Computed values

When the (100) surface plane of Al₈Co₃ in #12 (thickness t = 4.0 Å) is calculated with DFT-r2SCAN (remark: doubtful: it includes the strain energy of another functional's geometry), the γ_surf is 1.8 J/m². We ran revPBE+D3(BJ) on a neutral germanium-site vacancy in GeN₂OSi in #8 (30-atom cell, chemical potentials of the pure elements) (remark: doubtful: it includes the strain energy of another functional's geometry) and found that its formation energy E_f is 9.2 eV. When Al₂GeNi₉ in #164 is calculated with SevenNet-l3i5 (machine-learned potential), the bulk modulus B is 197 GPa. We ran MACE-MPA-0 (machine-learned potential) on BaCaN₂Zn in #63 and found that its formation energy per atom is -0.5 eV per atom. We ran DFT-PBEsol on a neutral scandium-site vacancy in O₂Sc₂Se in #139 (45 atoms per supercell) (remark: doubtful) and found that its net μ_spin per cell is 0.062 μ_B and its largest local magnetic moment (spin contribution) is 0.012 μ_B. When a neutral Se-on-Hg antisite in cinnabar-type HgSe in P3121 (24-atom cell) is calculated with DFT-PBEsol, the average outward relaxation of the first-neighbor shell around the defect is 0.150 Å and the greatest distance moved by any host atom is 0.435 Å. We ran HSE03 on MoSSe in #8 and found that its calculated maximum bandgap in the neighbourhood of the Fermi energy is 1.039 eV and its calculated E_LUMO − E_HOMO is 1.039 eV. In experiments on MoSSe (P3m1), the optical gap is 1.68 eV (film, 1 layer, photoluminescence). We ran rigid-ion Morse (force field) on the (112̄0) surface plane of wurtzite MgO in #186 (thickness t = 8.3 Å) and found that its γ_surf is 1.3 J/m². When MgO (Fm-3m) is measured, the mean surface energy is 1 J/m² (298 K, in vacuum). When O substituting for N in HfZrN2 in P-6m2 (under -1.2% of biaxial strain in the (0001) plane, 12.5% O) is calculated with DFT-PBEsol, the lattice parameter a is 3.104 Å, the c is 5.464 Å, the average distance from the dopant site to its 6 nearest neighbors is 2.286 Å and the relative change in mean atomic volume is 0.326 %. When a tellurium substitutional on iodine in I₂InP₂V in #187 (1 out of 8) is calculated with DFT (LDA) (remark: doubtful: it includes the strain energy of another functional's geometry), the energy of substitution is 1.1 eV. When the (11-20) surface of HfOTe in P3m1 (8.8 Å film) is calculated with DFT (LDA) (remark: doubtful: it includes the strain energy of another functional's geometry), the γ_surf is 0.6 J/m². When a cadmium substitutional on aluminum in ordered Ga₀.₅Al₀.₅P in #115 (1 out of 8) is calculated with PET-OMAD-S (machine-learned potential), the energy of substitution is 1.7 eV. We ran HSE06@PBE on the (110) surface plane of cubic AlP (thickness t = 11.6 Å) and found that its ionization energy is 6.2 eV. When an antimony substitutional on tantalum (site 3 of 3) in CMoNTa in #156 (Sb doping level: 11.1%) is calculated with DFT-r2SCAN, the lattice parameter a is 2.942 Å, the c is 17.45 Å, the average distance from the dopant site to its 6 nearest neighbors is 2.488 Å and the relative change in mean atomic volume is 1.974 %. When ordered Ga₀.₂₅Al₀.₇₅Sb₀.₅As₀.₅ in #38 is calculated with DFT-PBEsol, the atomic volume is 26 Å³/atom. We ran rev-vdW-DF2 on a neutral Ru vacancy in RuCuAl4 in R-3m (24-atom cell) and found that its DOS within ~0.4 eV of E_F is 0.391 states/eV per atom.